When the niobium titanium nitride Nb5TiN6 in P-3m1 is calculated with PBE, the volumetric mass density is 7.792 g/cc, the mean NN distance is 2.189 Å, the cell length a is 3.098 Å, the c-axis length is 15.29 Å and the average nearest-neighbor distance at the 6-coordinate Nb site is 2.207 Å.

When sarcopside Fe3P2O8 in P21/c is calculated with PBE+U, the maximum spin magnetic moment on a single atom is 3.760 Bohr magnetons.

We ran PBEsol on ScInGaAlO6 in R3 (-1.5% (0001) biaxial strain) and found that its volume is 10.4 Å³ per atom.

We ran PBE on MgCd2STe2 in Imm2 and found that its incompressibility is 40 GPa.

We ran r2SCAN on ordered Ta0.5Nb0.5P in Imm2 (under uniaxial strain of +4.5% in the [010] direction, other dimensions fixed) and found that its calculated energy gap is 0.00 eV.

We ran SevenNet-l3i5 (machine-learned potential) on Ti6BiSb in P-6m2 and found that its G_VRH is 11.03 GPa, its isotropic Young's modulus in the Voigt–Reuss–Hill (VRH) scheme is 32.05 GPa, its elastic modulus C11 is 128.1 GPa, its elastic modulus C12 is 102.7 GPa, its elastic modulus C13 is 101.9 GPa and its elastic modulus C33 is 166.8 GPa.

We ran optB86b-vdW on rutile NiF2 (+1.6% (001) biaxial strain) and found that its maximum spin magnetic moment on a single atom is 1.600 Bohr magnetons. Experiment gives unstrained NiF2 (rutile with small orthorhombic distortion below TN, P42/mnm) an ordered moment of 1.96 μB (single crystal, for Ni, 10 K, high-energy nonresonant magnetic x-ray diffraction).

When the indium gold sulfide InAuS in Pma2 is calculated with r2SCAN+rVV10 (remark: doubtful: it relaxed to a cell whose proportions differ from the given one's by over 8%), the electronic DOS in a window of about ±0.4 eV centered on the Fermi energy is 0.186 states/eV per atom.

We ran HSE06@PBE on MgCd2ZnO4 in P3m1 (-0.5% biaxial strain in the (11-20) plane) and found that its calculated lowest direct band-gap energy E_dir is 1.769 eV.

When the potassium scandium titanium oxide KScTi2O6 in Amm2 is calculated with PBEsol, the calculated energy gap is 2.40 eV.

We ran MACE-MPA-0 (machine-learned potential) on the scandium aluminum oxide ScAlO3 in R3 and found that its formation enthalpy is -3.35 eV per atom.

We ran PBE+U on the barium vanadium molybdenum oxide Ba4V6MoO16 in Fmm2 and found that its net magnetization is 0.00 μB per atom.

When Cd2Zn2S3Se in P3m1 (+0.5% [0001] uniaxial strain) is calculated with MACE-MPA-0 (machine-learned potential), the volume is 24.2 Å³ per atom.

When stannite Cu2ZnGeTe4 (-1.5% [001] uniaxial strain) is calculated with PBEsol, the E_strain is 0.783 meV/atom and the tension-positive uniaxial stress is -0.622 GPa.

We ran PBEsol on the hafnium tin oxide HfSn3O8 in Pmmm (+3% (010) biaxial strain) (remark: doubtful) and found that its direction-averaged optical dielectric constant is 4.866 and its polarization-averaged long-wavelength refractive index is 2.206.

When the lithium aluminum cobalt selenide LiAlCo4Se8 in F-43m is calculated with LDA, the calculated lowest direct band-gap energy E_dir is 0.225 eV.

We ran PBE+D3(BJ) on PbZnSSe in P3m1 and found that its volume is 25.2 Å³ per atom.

We ran WC on an ultrathin sheet of chromium sulfide Cr3S4 and found that its electronic DOS in a window of about ±0.2 eV centered on the Fermi energy is 0.576 states/eV per atom, its spin polarisation in the vicinity of the Fermi level is 53.26 % and its maximum spin magnetic moment on a single atom is 2.964 Bohr magnetons.

We ran PET-OMAD-S+D3(BJ) (machine-learned potential) on Cs2Sn2Cl3Br3 in P4mm (remark: without LO-TO splitting) and found that its highest optical phonon frequency at Γ is 213 cm^-1.

We ran AM05 on ScCd in Pm-3m (on the lattice of AuCd) and found that its electronic DOS in a window of about ±0.2 eV centered on the Fermi energy is 1.182 states/eV per atom and its average Fermi velocity is 2.873 10⁵ m/s.

When LiBiO3 in R-3c (at 2.5 GPa) is calculated with revTPSS, the electron band mass is 0.49 mₑ.

When SrCaTi2O6 in Cmmm (-2% biaxial strain in the (001) plane) is calculated with r2SCAN, the calculated lowest direct band-gap energy E_dir is 2.563 eV.

We ran r2SCAN on Ba3Sn2TiO9 in P4/mmm (+1.6% biaxial strain in the (100) plane) and found that its harmonic average of the effective mass of holes over crystal directions is 1.798 mₑ, its E_strain is 6.463 meV/atom and its mean in-plane stress σ_∥ (positive = tensile) is 4.901 GPa.

We ran LDA on MgZnO2 in P3m1 and found that its volume is 11.6 Å³ per atom.